Computed values

According to r2SCAN+rVV10, Sc2Se2S (R-3m) has a formation energy per atom of -1.98 eV per atom. At the DFT (r2SCAN) level, La17PaZn18Si18 (P-62m) shows a formation energy per atom of -0.70 eV per atom. At the r2SCAN+rVV10 level, Mg2Sn2As3P (C2) shows a formation energy per atom of -0.40 eV per atom. At the DFT (r2SCAN) level, hexagonal Cu₃As (P6₃cm, #185) shows a formation energy per atom of 0.07 eV per atom. Experiment gives Cu3As (phase not stated) a formation enthalpy of -2.8 kcal/mol (298 K). At the DFT (r2SCAN) level, La3Ge2Si (Cmcm) shows a formation energy per atom of -0.89 eV per atom. According to r2SCAN+U, TlCa7YCu7F32 (P2) has a formation energy per atom of -3.11 eV per atom. According to DFT (r2SCAN), Be₇C₂N₂ (Fd-3m, #227) has a formation energy per atom of -0.63 eV per atom. According to r2SCAN+rVV10, vacancy-ordered double perovskite TiK₂Cl₆ has a formation energy per atom of -2.15 eV per atom. In experiments on TiK2Cl6 (Fm-3m), the formation enthalpy is -1761 kJ/mol (powder, 298.15 K, National Bureau of Standards evaluation of thermochemical measurements). At the HSEsol level, Pd₈NaCs₁₅I₁₆Cl₃₂ (Imm2, #44) shows a formation energy per atom of -1.22 eV per atom. At the hybrid DFT (HSE06) level, NbCoSr₃O₇ (Aea2, #41) shows a formation energy per atom of -2.63 eV per atom. According to DFT (r2SCAN), Ta₃B₂C₂ (R-3m, #166) has a formation energy per atom of -0.69 eV per atom. At the DFT (r2SCAN) level, LaKSiO₄ (Pnma, #62) shows a formation energy per atom of -3.20 eV per atom. At the r2SCAN+rVV10 level, Zn₂AsCl (I-42d, #122) shows a formation energy per atom of -0.61 eV per atom. At the r2SCAN+U level, V₃Ca₃Sr₂O₁₃ (P1, #1) shows a formation energy per atom of -2.99 eV per atom. According to r2SCAN+rVV10, Ca2Tl3InN (P3m1) has a formation energy per atom of -0.46 eV per atom. According to DFT (r2SCAN), Ce2GeSi (P21/m) has a formation energy per atom of -0.79 eV per atom. At the r2SCAN+rVV10 level, CrCuP₂S₆ (P2₁/c, #14) shows a formation energy per atom of -0.51 eV per atom. At the DFT (r2SCAN) level, Ti₄GaSi₃Se₄ (P-42m, #111) shows a formation energy per atom of -0.91 eV per atom. At the r2SCAN+U level, VMg₁₀O₁₂ (C2, #5) shows a formation energy per atom of -2.94 eV per atom. According to r2SCAN+U, Al₂Fe₃Si₃O₁₂ (Cc, #9) has a formation energy per atom of -2.71 eV per atom. When Al2Fe3Si3O12 (almandine, Ia-3d) is measured, the formation enthalpy is -5265.5 kJ/mol, or -2.7287 eV/atom (298 K, assessed for consistency with phase equilibria). At the DFT (r2SCAN) level, AlPd (P2₁3, #198) shows a formation energy per atom of -0.93 eV per atom. In the lab, AlPd (phase not stated) shows a formation enthalpy of -185 kJ/mol. At the r2SCAN+rVV10 level, CoAc₂Ge (R3m, #160) shows a formation energy per atom of -0.34 eV per atom. At the r2SCANh level, Fe₂Y₄O₉ (P2₁/c, #14) shows a formation energy per atom of -3.18 eV per atom. According to hybrid DFT (HSE06), Ag₂Ba₅Li₃Te₅F₅ (P-4, #81) has a formation energy per atom of -2.37 eV per atom. At the DFT (r2SCAN) level, CsMn6Ge2 (P4/mmm) shows a formation energy per atom of -0.06 eV per atom. At the r2SCANh level, Sn₇PtCs₈I₈O₄₈ (P312, #149) shows a formation energy per atom of -1.08 eV per atom. According to DFT (r2SCAN), Ga₂YLaCa₂O₈ (Pmc2₁, #26) has a formation energy per atom of -3.00 eV per atom. At the SCAN level, AgLuBa₂O₃Te (P4/nmm, #129) shows a formation energy per atom of -2.58 eV per atom. According to r2SCAN+rVV10, SnCdCuAgSe₄ (I-4, #82) has a formation energy per atom of -0.40 eV per atom. According to DFT (r2SCAN), Y2Bi12SnRuO24 (R-3) has a formation energy per atom of -1.58 eV per atom. According to DFT (PBEsol), ThSiS₄ (I-42d, #122) has a formation energy per atom of -1.32 eV per atom. At the r2SCAN+rVV10 level, AgRb₅P₂ (P6₃/mmc, #194) shows a formation energy per atom of -0.36 eV per atom.